Simulation summary

AlTiNbC (space group P3m1) / DFT (PBEsol) / density of states within about 0.4 eV of the Fermi level 0.363 states/eV per atom / energy relative to the P-3m1 order -9.555 meV/atom
RuZr2Sr3O9 (space group P4/mmm) / r2SCAN meta-GGA / density of states within about 0.4 eV of the Fermi level 0.136 states/eV per atom / spin polarisation near the Fermi level -80.30 % / largest spin moment on one atom 1.211 μB
MgLiC12 (space group P6/mmm) / DFT-LDA / density of states within about 0.4 eV of the Fermi level 0.168 states/eV per atom
NbO2 (space group Pa-3), on the lattice of RuO2 / DFT-LDA / density of states within about 0.4 eV of the Fermi level 0.586 states/eV per atom
PdPtCo2 (space group Pmmm), spins ferromagnetic / DFT-LDA / density of states within about 0.4 eV of the Fermi level 1.307 states/eV per atom / spin polarisation near the Fermi level -63.67 % / largest spin moment on one atom 1.838 μB
NiTa4S8 (space group P-3m1) / DFT-LDA / density of states within about 0.4 eV of the Fermi level 0.569 states/eV per atom
Ga2NP (space group P3m1), at 1.5 GPa / DFT (PBE) / density of states within about 0.4 eV of the Fermi level 0.053 states/eV per atom
Ni2Fe (space group Cmcm) / DFT (PBE) / density of states within about 0.4 eV of the Fermi level 0.898 states/eV per atom / spin polarisation near the Fermi level -60.54 % / largest spin moment on one atom 2.794 μB / energy relative to the I4/mmm order -16.12 meV/atom
Mo3ReS4Se4 (space group Pm), -2.4% biaxial strain in the (001) plane / PBE+D3(BJ) / density of states within about 0.4 eV of the Fermi level 0.226 states/eV per atom / energy relative to the unstrained cell 14.78 meV/atom / mean in-plane stress, positive in tension -5.514 GPa
LuRe6Sn6 (space group P6/mmm) / DFT (PBE) / density of states within about 0.4 eV of the Fermi level 0.796 states/eV per atom
TaTiO4 (space group Pmn2_1), on the lattice of TiVO4 / DFT (PBE) (remark: doubtful) / density of states within about 0.4 eV of the Fermi level 0.415 states/eV per atom / spin polarisation near the Fermi level 19.68 %
Ti8Li3O16 (space group P-4m2), +1.5% uniaxial strain along [001] / GFN1-xTB (tight binding) / density of states within about 0.4 eV of the Fermi level 0.440 states/eV per atom / energy relative to the unstrained cell 0.564 meV/atom / uniaxial stress, positive in tension 1.426 GPa
CrSb2 (space group Fdd2), +1.5% biaxial strain in the (010) plane / DFT-LDA / density of states within about 0.4 eV of the Fermi level 0.358 states/eV per atom / largest spin moment on one atom 3.143 μB [experiment: unstrained CrSb2 (orthorhombic marcasite, Pnnm): ordered moment = 1.9 μB (for Cr, neutron diffraction)]
CrTiCN (space group Pmmm), +3% shear strain between [010] and [001] / r2SCAN meta-GGA / density of states within about 0.4 eV of the Fermi level 0.073 states/eV per atom / largest spin moment on one atom 2.531 μB
Pt3TiS6Se2 (space group P3m1), +1.2% biaxial strain in the (0001) plane / PBE+D3(BJ) (remark: doubtful) / density of states within about 0.4 eV of the Fermi level 0.237 states/eV per atom
TaZr2NbO8 (space group P-4m2), at 5 GPa / DFT (PBEsol) (remark: doubtful) / density of states within about 0.4 eV of the Fermi level 0.523 states/eV per atom